Simulation summary

orthorhombic RuZr (Cmcm, no. 63) by PET-OMAD-S (machine-learned potential) => volume 17.1 Å³/atom; vs observed: RuZr (Pm-3m): volume = 17.16 Å³/atom (diffraction)
triclinic AgV2O6 (P-1, no. 2) by SevenNet-0 (machine-learned potential) => volume 14.7 Å³/atom
orthorhombic TiHfMgO5 (Cmc2_1, no. 36) by MACE-MPA-0 (machine-learned potential) => volume 12.6 Å³/atom
orthorhombic Na6Rb3SbAs2O12 (I222, no. 23) by r2SCAN meta-GGA => volume 16.1 Å³/atom
monoclinic AgSr2B2S6 (C2/m, no. 12) by WC => volume 20.8 Å³/atom
orthorhombic IrMo3Ta4 (Pmmm, no. 47) by DFT-LDA => volume 15.9 Å³/atom
orthorhombic NiCu3Sr4Ge2Si2 (Fmm2, no. 42) by MACE-MPA-0 (machine-learned potential) => volume 22.5 Å³/atom
monoclinic Ca2O2Cl3 (C2/m, no. 12) by MACE-MPA-0 (machine-learned potential) (remark: doubtful: it relaxed to a cell whose proportions differ from the given one's by over 8%) => volume 22.5 Å³/atom